DFT results

| Crystal | Space group | Case | expt. | Functional | Remark | Result |
|---|---|---|---|---|---|---|
| carobbiite (KF) | - | (001) surface plane, 8.1 Å thin film | - | PBE+D3 | - | EA 0.68 eV |
| WMoTe4 | Pm | - | - | vdW-DF-C09 | - | DOS near E_F (about ±0.4 eV) 0.333 states/eV per atom |
| ordered AgAl0.5In0.5W2O8 | #3 | - | - | HSE03 | - | computed bandgap 3.06 eV |
| LuScGe2O7 | #5 | - | - | MACE-MPA-0 (machine-learned potential) | - | cell volume per atom 13.2 A^3/atom |
| ordered In0.5Ga0.5As | #26 | - | - | PBEsol+D3(BJ) | doubtful: it includes the strain energy of another functional's geometry | E_form -0.15 eV/atom |
| WGeSi | #8 | Bi incorporated on the Ge sublattice (next to 1 Ge, 4 Si and 5 W), 11.1% Bi-doped | - | DFT-PBE | - | DOS near E_F (about ±0.4 eV) 0.244 states/eV per atom |
| TiOBr | #59 | two-dimensional crystal, N = 2 layers | - | DFT (LDA) | doubtful | cleavage energy E_cl 0.17 J/m² |
| ordered Cs0.5Rb0.5Cl | #123 | Ba incorporated on the Rb sublattice, 1-in-8 doping, with +2% equibiaxial strain parallel to (001) | - | DFT-PBE | - | unit-cell parameter a 4.185 Å; c-axis lattice parameter 8.242 Å; average nearest-neighbor distance at the 8-coordinate dopant site 3.325 Å; change in average atomic volume 1.104 % |
| HfNI | #166 | two-dimensional crystal, 1L | - | HSE03 | - | computed minimum direct energy gap 2.771 eV |
| Zr2VZn3 | #166 | - | - | DFT-PBE | - | net magnetic moment μ 0.10 μB/atom |
| SnZnSe2 | #160 | two-dimensional crystal, 1L | - | PBE+D3(BJ) | - | average nearest-neighbor distance ⟨d_NN⟩ 2.566 Å; thickness between the outermost atoms 4.908 Å; unit-cell parameter a 3.997 Å |
| ordered In0.5Ga0.5Te0.5Se0.5 | #46 | - | - | PET-OMAD-S (machine-learned potential) | - | ω_max(Γ) of the simulation cell 245.3 1/cm |
| CaCuO2 | P4/mmm | neutral Ca vacancy, 32-atom cell, from the pure elements | - | DFT-r2SCAN | - | defect formation energy 7.44 eV |
| NbO2 | P63/mmc | - | NbO2 (I41/a): volume = 11.72 Å³/atom (diffraction) | DFT (LDA) | - | cell volume per atom 11.9 A^3/atom |
| BaSr2Pt3Sb3 | #155 | - | - | PET-MAD-S 1.6 (machine-learned potential) | - | cell volume per atom 28.1 A^3/atom |
| Ni2P | #189 | - | - | DFT (LDA) | - | DOS near E_F (about ±0.2 eV) 0.606 states/eV per atom |